First-principles data

Crystal	Space group	Case	Theory	Bulk modulus [GPa]	observed
RhAl3	Pm-3m	-	DFT (LDA)	155	-
CsCl-type LiAg	-	-	r²SCAN+D3(BJ)	52	-
BaPb3Al2Ta2O12	I4mm	-	DFT (PBEsol)	184	-
lithium scandium tetrafluoride (LiScF4)	R-3m	-	SevenNet-0 (machine-learned potential)	59	-
In3P2As	Imm2	-	r²SCAN+D3(BJ)-ATM	67	-
cesium lead bromide (CsPbBr3)	Pm-3m	on the lattice of CsPbI3	MACE-MPA-0 (machine-learned potential)	6	CsPbBr3 (orange 3D perovskite, Pnma): bulk modulus 15 GPa (single crystal, high-pressure single-crystal XRD)
osmium trioxide (OsO3)	Pm-3m	-	DFT (PBE)	232	-
cobalt aluminide (CoAl)	P213	-	SevenNet-0 (machine-learned potential)	150	CoAl (Pm-3m): bulk modulus 162 GPa
MoNbN2	P4/mmm	-	PET-OMat-S (machine-learned potential)	304	-
In3GaAs2P2	P-4m2	-	DFT (PBE)	52	-
Sc2InAlO6	R3	-	DFT (PBEsol)	190	-
cubic perovskite magnesium titanate	-	-	SCAN	205	MgTiO3 (R-3): bulk modulus 161 GPa (single crystal, high-pressure single-crystal X-ray diffraction)